Simulation summary

Crystal, Space group, Case, Method, Remark, Result, observed
(110) monoclinic Rb2GdLuO4 surface, P2/m, -, r2SCAN+rVV10, -, surface energy 1.0 J m⁻², -
rhombohedral Ca3Mg45N32, R3, -, r2SCANh, -, enthalpy of formation -0.9 eV atom⁻¹, -
monoclinic TlSc3S5, C2/m, -, r2SCAN+rVV10, -, ρ_calc 4.09 g/cm³; decomposition energy (negative if stable) 3 meV per atom; cohesive energy 5.32 eV atom⁻¹, -
(010) orthorhombic Hf3BN2 surface, Immm, -, the study of adsorption in BEEF-vdW (on RPBE's structures), -, σ(E_ads) of CO from the BEEF-vdW ensemble 0.25 eV, -
hexagonal KAgSe, P63/mmc, -, r2SCAN+rVV10, -, modulus of rigidity 20 GPa; tensile modulus 50 GPa, -
orthorhombic CoIr2, Immm, -, r²SCAN, -, ρ_calc 18.65 g/cm³; decomposition energy (negative if stable) 47 meV per atom; cohesive energy 6.25 eV atom⁻¹; density of states at the Fermi energy 1.11 per eV per atom, -
tetragonal ZrTa2, I4/mmm, -, r²SCAN, -, enthalpy of formation 0.1 eV atom⁻¹, -
MgInSnAs3, Imm2, (013) surface, r2SCAN+rVV10, may be polar, surface energy 0.7 J m⁻², -
orthorhombic Na2Si2O5, Aem2, -, "a learned potential, on a structure that the potential relaxed and DFT didn't", -, "volume after relaxation with a machine-learning interatomic potential instead of DFT 13.97 Å³/atom; MLFF formation energy E_form of the MLFF-optimised structure without DFT re-optimisation -2.851 eV atom⁻¹; MLIP energy above competing phases (MLIP-relaxed structure, no DFT relaxation) 14 meV per atom", Na2Si2O5 (P21/c): volume 12.80 Å³/atom (diffraction); Na2Si2O5 (SOL-A): formation enthalpy -590.36 kcal/mol (298 K)
MgSb2O4, P42/mbc, "ion: Cu, by: interstitial, directions: 1", "a search for hops corrected in HSE06 (with a learned potential, which alone relaxed some or all structures)", -, lowest barrier to long-range interstitial Cu migration with the HSE06 hybrid functional 0.27 eV, -
Ba2C3, Pnnm, -, r²SCAN, -, total magnetic moment per atom 0.0 Bohr magnetons per atom, -
(001) triclinic PdAl4F15 surface, P-1, -, r²SCAN, -, CO bond distance in the adsorbed state 1.120 Å, -